{"formula": "TiGe3O8", "sg": "Immm, #71", "xc": "PBE", "remark": "doubtful", "CBM effective mass [m0]": 1.15}
{"formula": "Ge2PBr", "case": "nanosheet, uniaxial strain of -1.2% parallel to the shortest primitive vector", "xc": "PBE", "CBM effective mass [m0]": 0.52}
{"formula": "AlInSc2N4", "sg": "Pmmm, #47", "case": "(001) in-plane biaxial strain of +1.5%", "xc": "AM05", "CBM effective mass [m0]": 0.27}
{"formula": "Ta3SbO10", "sg": "Pmm2", "case": "+2.4% uniaxial strain along [001], other dimensions held", "xc": "optB88-vdW", "CBM effective mass [m0]": 0.63}
{"formula": "tausonite (TiSrO3)", "case": "uniaxially strained by +1.2% along [110]", "xc": "PBEsol", "CBM effective mass [m0]": 0.54, "observed": "TiSrO3 (Pm-3m): electron mass = 1.8 mₑ (roughly, a density-of-states mass, at light doping, below 9 K, from the electronic specific heat, on Nb-doped single crystals)"}
{"formula": "LiAg7O4", "sg": "C2/m", "xc": "PBEsol", "CBM effective mass [m0]": 1.45}
{"formula": "24R-SiC", "sg": "R3m", "case": "+3% biaxial strain in the (0001) plane", "xc": "GFN1-xTB (tight binding)", "CBM effective mass [m0]": 0.60, "observed": "unstrained SiC (phase not stated): electron mass = 0.6 m_e"}
{"formula": "Cd2PbS2Se", "sg": "P3m1, #156", "xc": "LDA", "CBM effective mass [m0]": 0.24}
{"formula": "Cs2ClBr", "sg": "P4/mmm, #123", "case": "(001) in-plane biaxial strain of -1.5%", "xc": "PBEsol", "remark": "doubtful", "CBM effective mass [m0]": 0.41}
{"formula": "PbGe4Se3Te2", "sg": "R3m, #160", "xc": "PBEsol", "CBM effective mass [m0]": 0.25}
{"formula": "SnPbS2", "sg": "P3m1, #156", "xc": "r2SCAN", "CBM effective mass [m0]": 0.54}
{"formula": "AlGa2In3P6", "sg": "Cm, #8", "case": "uniaxially strained by +2% along [100]", "xc": "r2SCAN", "CBM effective mass [m0]": 0.12}
{"formula": "Bi4S3Te3", "sg": "R3m", "xc": "LDA", "remark": "doubtful: the gap is so narrow that the bands may be inverted", "CBM effective mass [m0]": 0.28}
{"formula": "Ruddlesden–Popper Ti3La2Li2O10", "case": "(110) in-plane biaxial strain of +1.5%", "xc": "r2SCAN", "CBM effective mass [m0]": 0.62}
{"formula": "Cd2ZnSeTe2", "sg": "Imm2", "case": "+2.25% shear strain between [010] and [001]", "xc": "LDA", "CBM effective mass [m0]": 0.06}
{"formula": "HfPtS2Se2", "sg": "Pm", "case": "+4.5% shear strain between [010] and [100]", "xc": "PBE", "CBM effective mass [m0]": 0.50}
{"formula": "GeSiO4", "sg": "F-43m, #216", "xc": "r2SCAN", "CBM effective mass [m0]": 0.50}
{"formula": "rhombohedral perovskite AlBiO3", "xc": "r2SCAN", "CBM effective mass [m0]": 0.41}
{"formula": "SnSi7C8", "sg": "P3m1, #156", "xc": "WC", "CBM effective mass [m0]": 0.39}
{"formula": "Ti2SrBaO6", "sg": "R3m, #160", "case": "(0001) in-plane biaxial strain of -2.4%", "xc": "optB88-vdW", "CBM effective mass [m0]": 0.86}
{"formula": "As2Se3", "sg": "C2/m, #12", "xc": "PBE+D3(BJ)", "CBM effective mass [m0]": 0.21, "observed": "As2Se3 (phase not stated): electron mass = 0.36 m_e"}
{"formula": "Ag3AsSe3", "sg": "R3c, #161", "case": "(0001) in-plane biaxial strain of -1%", "xc": "PBE", "CBM effective mass [m0]": 0.37}
{"formula": "CSiO4", "sg": "P21, #4", "xc": "PBEsol", "CBM effective mass [m0]": 0.59}
{"formula": "cubic PbCsBr3", "xc": "LAK", "CBM effective mass [m0]": 0.25}